CsRb5Cl2Br4 (#12) by HSE12 → bulk elastic modulus 13 GPa
YMoGa (#129) by SevenNet-l3i5 (machine-learned potential) (remark: doubtful: it relaxed to a cell whose proportions differ from the given one's by over 8%) → formation energy from the elements -0.29 eV/atom
Li2TlPO4 (#121), uniaxial ε_[100] = -1.5%, ε⊥ = 0 by DFT-r2SCAN → elastic strain energy 0.878 meV per atom, σ_uniaxial (tensile > 0) -1.532 GPa
PtAuZn (#107) by r2SCAN-L → density of states N(E) averaged over approximately EF ± 0.2 eV 0.284 states/eV per atom, mean magnitude of the group velocity on the Fermi surface 9.780 10⁵ m/s
TiPdSn (#194) by HSE12 → calculated bandgap 0.00 eV
TiCuZnAl (#216), using the TiPdZnAl cell parameters by HSE03+SOC → density of states N(E) averaged over approximately EF ± 0.2 eV 0.402 states/eV per atom, mean magnitude of the group velocity on the Fermi surface 4.246 10⁵ m/s
SiGe4C (#156), +2.25% strain applied along the [1-100] axis by r2SCAN+SOC → density of states N(E) averaged over approximately EF ± 0.2 eV 0.071 states/eV per atom, elastic strain energy 3.997 meV per atom, σ_uniaxial (tensile > 0) 3.067 GPa
ScIrSn (F-43m) by DFT-PBEsol → θD from elastic constants 244.3 K
Ba2SrO3 (Immm), -3% uniaxial strain along [010] by r2SCAN+D3(BJ)-ATM → average high-frequency dielectric constant 3.807, orientationally averaged refractive index in the long-wavelength limit 1.951
Al3AsSb2 (#156), 0.5 GPa by MS-PBEl → mean atomic volume 27.5 A^3/atom
Na2LiInBr2Cl4 (#1), uniaxial ε_[100] = +1.6%, ε⊥ = 0 by DFT-PBEsol → elastic strain energy 0.701 meV per atom, σ_uniaxial (tensile > 0) 0.524 GPa
In2HfN2 (R-3m) by HSE06+D3(BJ) (remark: doubtful: the k-points may have missed a band edge, or a crossing of bands) → calculated bandgap 0.20 eV
TiNb2CN2 (#107) by TM → formation energy from the elements -1.20 eV/atom
wurtzite InP, -3% (10-10) biaxial strain by DFT-r2SCAN → mean atomic volume 24.8 A^3/atom; vs lab value: unstrained InP (F-43m): volume = 25.03 Å³/atom (diffraction)
Al2Ga2SiO8 (C2/m) by DFT-r2SCAN → total (electronic + ionic) dielectric constant 9.1
AuZnGe (#216) by DFT-r2SCAN → lowest zone-center optical phonon frequency (negative if imaginary) 130.1 1/cm, EPC constant λ 0.664, electronic MFP λe (T = 300 K) 8.514 nm
LuCu4Au (#216) by DFT-HSE06 → bulk elastic modulus 116 GPa
CaPd2As3P (Imm2) by DFT-r2SCAN → density of states N(E) averaged over approximately EF ± 0.4 eV 0.248 states/eV per atom, max. Γ phonon freq. (computed cell) 403.9 1/cm
Ca3Lu4O9 (R32) by DFT-r2SCAN → formation energy from the elements -3.51 eV/atom
TiN by r2SCAN-L → mean atomic volume 9.5 A^3/atom; vs lab value: volume = 9.49 Å³/atom (diffraction)
Sc2S (#129) by DFT-PBEsol → room-temperature resistivity 63.7 uOhm cm
CdHg3Te4 (I-42m), at 2 GPa by DFT-HSE06 → mean atomic volume 33.8 A^3/atom
chalcopyrite AgAlS2, -1% strain applied along the [001] axis by DD-PBE0 → calculated bandgap 3.40 eV; vs lab value: unstrained AgAlS2 (I-42d): band gap = 3.13 eV (single crystal, room-temperature gap)
ZnLaRu2Ge2 (#99) by DFT-PBEsol → density of states N(E) averaged over approximately EF ± 0.2 eV 0.426 states/eV per atom, modulus of rigidity (Hill average) 21.21 GPa, E_VRH 59.31 GPa, C11 197.8 GPa, C12 73.93 GPa, C13 56.84 GPa